Computed values

gamma-Ni2SiO4 by PET-OMat-S (machine-learned potential) (remark: without LO-TO splitting) -> top zone-centre optical mode 806 cm^-1; vs measured: highest zone-centre phonon = 848 cm⁻¹ (Raman)
CoTaGe (space group No. 129) by r2SCAN (remark: without LO-TO splitting) -> top zone-centre optical mode 323 cm^-1
KC2O2 (space group No. 12) by PBEsol (remark: without LO-TO splitting) -> top zone-centre optical mode 1798 cm^-1
Ga2PtRhTi2 (space group No. 187), +0.8% biaxial strain in the (0001) plane by r2SCAN (remark: without LO-TO splitting) -> top zone-centre optical mode 302 cm^-1
Hf2Ge (space group I4/mcm), -3% biaxial strain in the (001) plane, other dimensions held by PBEsol (remark: without LO-TO splitting) -> top zone-centre optical mode 278 cm^-1
AlGaInAs3 (space group No. 186) by r2SCAN (remark: without LO-TO splitting) -> top zone-centre optical mode 370 cm^-1
InCuTi2 (space group No. 123) by PBEsol (remark: without LO-TO splitting) -> top zone-centre optical mode 293 cm^-1
In2Te (space group No. 63) by PBEsol (remark: without LO-TO splitting) -> top zone-centre optical mode 111 cm^-1